First-principles data

1. orthorhombic Ga<sub>2</sub>TaSbO<sub>8</sub> in Cmmm, No. 65: r2SCAN lattice constant a 6.420 Å, lattice constant b 6.611 Å, lattice constant c 6.118 Å
2. triclinic Pt<sub>4</sub>Cu<sub>5</sub>Al in P-1, No. 2: r2SCAN lattice constant a 4.430 Å, lattice constant b 5.272 Å, lattice constant c 6.126 Å
3. Ta3B4 in Immm, Ru substituting for Ta (7-fold site), 1 in 15: r2SCAN lattice constant a 3.117 Å, lattice constant b 3.270 Å, lattice constant c 14.06 Å, mean distance from the doped site to its 7 nearest neighbours 2.372 Å, change in volume per atom -0.671 %
4. rhombohedral Nb<sub>3</sub>N<sub>2</sub> in R-3c, No. 167: r2SCAN lattice constant a 5.262 Å, lattice constant c 15.55 Å
5. tetragonal ordered Mg<sub>0.2</sub>Cd<sub>0.8</sub>S in I-4m2, No. 119: r2SCAN lattice constant a 4.129 Å, lattice constant c 29.11 Å
6. monoclinic InAg<sub>17</sub>Te<sub>12</sub> in C2, No. 5: PBEsol lattice constant a 12.19 Å, lattice constant b 13.03 Å, lattice constant c 9.671 Å
7. monoclinic Mg<sub>2</sub>Cd<sub>2</sub>ZnS<sub>5</sub> in Cm, No. 8, silver dopant on a zinc site, substitution level 1/5: HSE06 lattice constant a 13.43 Å, lattice constant b 4.067 Å, lattice constant c 9.887 Å, mean distance from the doped site to its 4 nearest neighbours 2.506 Å, change in volume per atom 0.572 %
8. tetragonal Ca<sub>2</sub>AlO<sub>4</sub> in I4/mmm, No. 139: r2SCAN lattice constant a 3.686 Å, lattice constant c 11.79 Å
9. hexagonal ordered W<sub>0.8</sub>Mo<sub>0.2</sub>C in P-6m2, No. 187: r2SCAN lattice constant a 2.912 Å, lattice constant c 14.16 Å
10. trigonal Nb<sub>2</sub>C in P-3m1, No. 164, hafnium dopant on a niobium site, substitution level 1/18: r2SCAN lattice constant a 3.137 Å, lattice constant c 4.994 Å, mean distance from the doped site to its 3 nearest neighbours 2.256 Å, change in volume per atom 0.663 %
11. orthorhombic In<sub>2</sub>Ga<sub>6</sub>As<sub>3</sub>Sb<sub>5</sub> in Fmm2, No. 42: r2SCAN lattice constant a 8.578 Å, lattice constant b 17.18 Å, lattice constant c 12.13 Å
12. hexagonal MoAl<sub>5</sub> in P6<sub>3</sub>22, No. 182: r2SCAN lattice constant a 4.873 Å, lattice constant c 8.831 Å; vs experiment: a = 4.912, c = 8.86 Å (diffraction)
13. orthorhombic ScZr<sub>2</sub>As in Cmcm, No. 63, silicon dopant on an arsenic site, substitution level 1/6: r2SCAN lattice constant a 3.616 Å, lattice constant b 10.66 Å, lattice constant c 8.726 Å, mean distance from the doped site to its 9 nearest neighbours 2.831 Å, change in volume per atom -0.039 %
14. tetragonal Sc<sub>4</sub>RuCo in I422, No. 97: r2SCAN lattice constant a 6.311 Å, lattice constant c 5.774 Å, density 4.907 g/cm³, mean distance to the nearest neighbour 2.732 Å, shortest distance between two atoms 2.732 Å
15. trigonal Ti<sub>3</sub>Ta<sub>4</sub>NbC<sub>4</sub> in P3m1, No. 156, scandium dopant on a titanium site (site 1 of 3), Sc doping level: 16.7%: r2SCAN lattice constant a 3.103 Å, lattice constant c 19.88 Å, mean distance from the doped site to its 3 nearest neighbours 2.269 Å, change in volume per atom 1.512 %
16. Hf10In3Sb3 in P-62m, Zn substituting for In, 1 in 6: r2SCAN lattice constant a 8.364 Å, lattice constant c 5.694 Å, mean distance from the doped site to its 11 nearest neighbours 2.979 Å, change in volume per atom -0.949 %